Computed values

Within DFT-r2SCAN, Ni2BaF6 (#62) is found to have a largest atom-resolved magnetic moment of 1.69 μ_B, a magnetization of 0.00 T and an energy gain of the FM state over the most stable alternative spin configuration of -46 meV per magnetic atom. Within DFT-r2SCAN, scandium chromite (#161) is found to have a largest atom-resolved magnetic moment of 2.34 μ_B, a magnetization of 0.00 T and an energy gain of the FM state over the most stable alternative spin configuration of -11 meV per magnetic atom. In the lab, ScCrO3 (Pnma) shows an ordered moment of 2.7 μB (for Cr, at 1.5 K, by neutron diffraction, on a powder).